Simulation summary

Within r2SCAN, Li substituting for Ni in Ni2GeO4 (Fd-3m) (1 in 8) is found to have a lattice constant a of 8.180 Å, a mean distance from the doped site to its 6 nearest neighbours of 2.067 Å and a change in volume per atom of -1.552 %. A neutral Bi vacancy in CaBi2O6 (P42/mnm) (36-atom cell) was studied in r²SCAN+rVV10, where its net spin moment of the cell equals 5 μB and its largest spin moment on one atom equals 0.878 μB. Within PET-OMat-S (machine-learned potential), a neutral V<sub>Ru</sub> center in Ti<sub>3</sub>MoRuCo (#99) (24-atom cell, from the pure elements) is found to have a defect formation energy of 2.88 eV. Within PBEsol, Ga<sub>2</sub>AsSb (#4) is found to have an energy of formation of -0.01 eV/atom. Pb6CdTe7 (I4/mmm) was studied in HSE06, where its computed widest gap near the Fermi level equals 0.846 eV and its computed gap between filled and empty levels equals 0.846 eV. Within BEEF-vdW, TiCu4 (Pnma) is found to have a density of states within about 0.4 eV of the Fermi level of 0.437 states/eV per atom. Within r²SCAN+D3(BJ), SiSbS3 (R-3) (remark: doubtful) is found to have a refractive index at 589 nm of 3.897. Within r2SCAN, Sn4Hg2Se3Te3 (Pm) is found to have an energy of formation of -0.28 eV/atom. Within r2SCAN, La<sub>2</sub>Rh<sub>2</sub>In (#127) is found to have a lattice constant a of 7.699 Å and a lattice constant c of 3.949 Å. A Se<sub>Ru</sub> center in Ca<sub>2</sub>Ru<sub>2</sub>O<sub>7</sub> (#141) (1 in 8) was studied in PBEsol+DMFT, where its largest lasting moment of a d shell in the paramagnet equals 1.219 μB and its largest instantaneous moment of a d shell equals 2.029 μB. AcOCl (#129) was studied in r2SCAN, where its lattice constant a equals 4.258 Å, its lattice constant c equals 7.141 Å, its density equals 7.144 g/cm³, its mean distance to the nearest neighbour equals 2.734 Å and its mean distance from Cl to its 18 nearest neighbours equals 3.618 Å. Measurements on it find a = 4.25 Å (PbFCl type) and a density of 7.23 g/cm³ (tetragonal). Within r2SCAN, a neutral Ge vacancy in Ta3Ge2 (P4/mbm) (30-atom cell, Ge-rich) is found to have a defect formation energy of 1.28 eV. Within r2SCAN, Pd2In3 (P-3m1) (remark: doubtful: the k-mesh, or the interpolation on it, may be too coarse) is found to have a lattice constant a of 4.550 Å and a lattice constant c of 5.565 Å. Experiment gives it a = 4.537, c = 5.508 Å. A Sn<sub>V</sub> center (site 2 of 2) in Zr<sub>3</sub>V<sub>3</sub>C (#227) (1 in 12) was studied in WC, where its density of states within about 0.4 eV of the Fermi level equals 1.217 states/eV per atom. The (110) surface of Ag4Cu3 (C2/m) (10.9 Å film) was studied in TM (remark: doubtful: it includes the strain energy of another functional's geometry), where its surface energy equals 1.61 J/m2. Within PBEsol, Ba<sub>2</sub>Ga<sub>6</sub>SiGe (#38) is found to have a density of states within about 0.4 eV of the Fermi level of 0.271 states/eV per atom.